First-principles data

## LiYSTe in P3m1
HISS results
calculated Eg^dir: 3.773 eV
directionally averaged hole effective mass (harmonic mean): 0.390 m_e
Voigt–Reuss–Hill shear modulus: 18.77 GPa
VRH Young's modulus: 49.09 GPa
elastic constant C11: 88.25 GPa
elastic constant C12: 28.35 GPa

## trigonal cesium nonachlorodibismuthate in P-3m1
MS-PBEl results
calculated Eg^dir: 3.470 eV
measured: Cs3Bi2Cl9 (Pnma): smallest direct gap 4.42 eV (295 K, continuum onset)

## Mg5Se2Te3 in I-4m2, -1.6% axial strain in the [001] direction
HSEsol results
calculated Eg^dir: 2.972 eV

## NaLiZnPbSe4 in Pc
HSE06 results
calculated Eg^dir: 1.653 eV
directionally averaged hole effective mass (harmonic mean): 0.526 m_e

## RbLiCl2 in P4/nmm
PBEsol results
calculated Eg^dir: 5.167 eV

## InGaAl3P5 in R3m
AK13 results
calculated Eg^dir: 2.195 eV

## Ge4SSeTe2 in R3m, -0.5% biaxial strain in the (0001) plane
vdW-DF-cx results
calculated Eg^dir: 0.681 eV

## CuAu-ordered GaAlAs2 in P-4m2, 8 GPa
DD-PBE0 results
calculated Eg^dir: 1.869 eV

## BeZn3Te3S in Cm
B3LYP results
calculated Eg^dir: 2.845 eV

## CaIrO3-type magnesium metasilicate
DD-r²SCANH results
calculated Eg^dir: 9.084 eV
measured: MgSiO3 (enstatite, Pbca): band gap 8.8 eV (300 K, normal-incidence specular reflectance)

## CdSnSSe in R-3m, using the PbSnSSe cell parameters
HSE06 results
calculated Eg^dir: 1.074 eV

## Li3ReO4 in I-42m, 5 GPa
HSE06 results
calculated Eg^dir: 1.958 eV

## MgAcGeBr in R-3m
HSE06+D3(BJ) results
calculated Eg^dir: 1.531 eV

## MgCdSTe in R3m, +2% biaxial strain in (0001), no Poisson relaxation
HSE06 results
calculated Eg^dir: 1.623 eV

## Au2CdSiTe4 in I-42m
HSE06 results
calculated Eg^dir: 0.374 eV
directionally averaged hole effective mass (harmonic mean): 0.094 m_e

## MgCd2Cl6 in C2/m
RS-DDH results
calculated Eg^dir: 6.713 eV

## In2PAs in P21/m
sX-LDA results
calculated Eg^dir: 0.543 eV

## InAlSb2 in Pmn21
RS-DDH results
calculated Eg^dir: 0.951 eV

## MgCd3S4 in P-43m, -2.4% (001) biaxial strain
DD-PBE0 results
calculated Eg^dir: 2.955 eV

## BaNiBr6 in R-3m
HSE06 results
remark: doubtful
calculated Eg^dir: 0.752 eV

## rocksaline MgMoN2, +3% (0001) biaxial strain
r2SCAN results
calculated Eg^dir: 1.612 eV

## NaRa2O6I in Fm-3m
PBEsol results
calculated Eg^dir: 2.279 eV

## Ga2Al4P3As3 in P3m1
rev-vdW-DF2 results
calculated Eg^dir: 1.284 eV

## KLiZnO2 in P3m1
TM results
calculated Eg^dir: 1.770 eV